Computed values

Cu2Sc2Ge4O13 (P2_1/m, no. 11) by r2SCAN+U -> mass density 4.52 g/cm³, ΔE vs. competing phases 8 meV/atom
SmLu3Al2O9 (P2_1/c, no. 14) by r2SCAN -> bulk modulus B0 151 GPa
PbTi3O7 (P2_1/m, no. 11) by r2SCANh -> electronic contribution to the dielectric constant 5.56, lowest zone-center optical phonon frequency 53 1/cm, maximum zone-center phonon frequency with LO-TO splitting 928 1/cm
BeGaNS (P3m1, no. 156) by r2SCAN -> mass density 4.08 g/cm³, ΔE vs. competing phases 69 meV/atom, crystal binding energy relative to isolated atoms 4.48 eV/atom
Sc3TaO7 (C2/m, no. 12) by r2SCAN -> mass density 4.90 g/cm³, ΔE vs. competing phases 46 meV/atom, crystal binding energy relative to isolated atoms 7.24 eV/atom
Bi2S5 (Ama2, no. 40) by r2SCAN+rVV10 -> volume per atom 27 Å^3/atom
LiFe2Rh3O8 (P4332), temperature: 300, grain: 50 by Boltzmann equation in PET-OMat, on a structure that the potential relaxed and DFT didn't -> mean phonon thermal conductivity κph at room temperature from the Peierls-Boltzmann equation with a learned interatomic potential 13.58 W m-1 K-1, largest principal value of the lattice thermal conductivity tensor at room temperature (machine learning interatomic potential, phonon BTE) 13.58 W m-1 K-1, lattice thermal conductivity along the least conductive direction at room temperature (BTE, machine-learned potential) 13.58 W m-1 K-1, ratio of κL along the most conductive direction to that along the least conductive at room temperature (Boltzmann transport, ML interatomic potential) 1.00, average isotopically pure lattice thermal conductivity at room temperature (BTE, machine-learning potential) 13.60 W m-1 K-1, avg. phonon linewidth/frequency (300 K, BTE, ML potential) 1.72 %
La5AuTe4(001) surface (I4/m, no. 87) by r2SCAN -> specific surface energy 0.5 J/m^2
La6IrO12 (R-3) by Boltzmann equation in r2SCAN (remark: without scattering by spins) -> ratio of κL in the most conductive direction to that in the least conductive at room temperature (Boltzmann transport, r²SCAN) 1.26, lattice thermal conductivity along the least conductive direction at room temperature (BTE, r2SCAN) 3.71 W m-1 K-1, mean κ_lat at room temperature obtained by solving the phonon Boltzmann equation with r2SCAN force constants 4.03 W m-1 K-1
Sn3GeS4 (R3), gap: HSE06, wavelength: 1000, thickness: 500 by r2SCAN -> calculated Kane energy at the minimum direct band gap 0.04 eV
Ca2Ta2O6F (Fd-3m, no. 227) by r2SCAN -> ΔEf -3.3 eV/atom
HgSO4 (Pmn2_1, no. 31) by HSE06 -> calculated minimum direct band gap 3.81 eV, calculated energy gap including spin-orbit interaction 3.18 eV [measured: band gap 4.13 eV (298 K, UV-Vis-NIR transmittance)]
AgMn4O8 (Cm) by r2SCAN -> ΔEf -1.8 eV/atom
BaSr2HgHf2Zr2O12 (C2), temperature: 300 by Boltzmann equation in the hybrid HSE06 -> average κL at room temperature (HSE06, BTE) 1.59 W m-1 K-1, smallest eigenvalue of κ_lat (HSE06, phonon BTE, T = 300 K) 1.41 W m-1 K-1, ratio of largest to smallest principal lattice thermal conductivity at room temperature from the phonon Boltzmann equation at the HSE06 level 1.31, mean phonon Γ/ω (HSE06, 300 K) 5.8 %, relative coherence contribution to the lattice thermal conductivity at room temperature (BTE, HSE06) 37.70 %
Ca6FeN5 (P63/mcm) by r2SCAN -> maximum magnetic moment on an individual atom 2.16 μ_B, saturation magnetisation μ_0M_s 0.00 T, energy of the lowest non-ferromagnetic order relative to the ferromagnetic state -3 meV per magnetic atom
CuGaSi2AsP3 (P1, no. 1) by r2SCANh -> calculated bandgap energy 1.5 eV
Bi2Hg4TaO3F7 (Pc, no. 7) by r2SCAN+rVV10 -> shear modulus G 18 GPa, tensile modulus 50 GPa
AgCd2InS4 (I-42m, no. 121), temperature: 300 by Boltzmann equation in PET-MAD, on a structure that the potential relaxed and DFT didn't -> coherence (tunnelling) conductivity normalised to total κL at room temperature (BTE, MLIP force constants) 9.27 %, 4ph share of the total scattering rate of heat-carrying phonons at room temperature (phonon BTE with an ML potential) 38.5 %, Λ at κ_cum/κL = 0.5 (MLP-based phonon BTE, 300 K) 11.3 nm, BTE-calculated a-axis lattice thermal conductivity κL at room temperature using a machine learning potential (MLP) 1.15 W m-1 K-1, MLIP-BTE κl ∥ b at room temperature 1.15 W m-1 K-1, MLIP-based BTE lattice thermal conductivity along c at room temperature 1.18 W m-1 K-1
Ca4LaBiTa2O12(01-18) surface (R3, no. 146) by r2SCAN (remark: may be polar) -> specific surface energy 1.1 J/m^2
CsW3Br3Cl4 (R3, no. 146) by an optimally tuned hybrid (PBE-based, with a spin-orbit correction) -> calculated direct–fundamental bandgap difference (optimally tuned hybrid functional) 0.00 eV
ZnBe3Se4 (P6_3mc, no. 186) by HSE06 -> calculated minimum direct band gap 3.72 eV, calculated energy gap including spin-orbit interaction 3.57 eV
Li3Mn3Sn2(130) surface (Cmmm, no. 65) by r2SCAN -> specific surface energy 0.9 J/m^2
CaDy2Ta2WN6 (Cmcm, no. 63) by r2SCAN -> bulk modulus B0 260 GPa
RbFeSiO4 (P2_1, no. 4) by r2SCAN+U+rVV10 -> ΔEf -2.4 eV/atom